First-principles data

Within PBE0@PBE, cubic KO$_3$Ta is found to have a calculated minimum vertical band gap of 5.193 eV. In the lab, it shows a smallest direct gap of 4.15 eV (295 K, spectroscopic ellipsometry).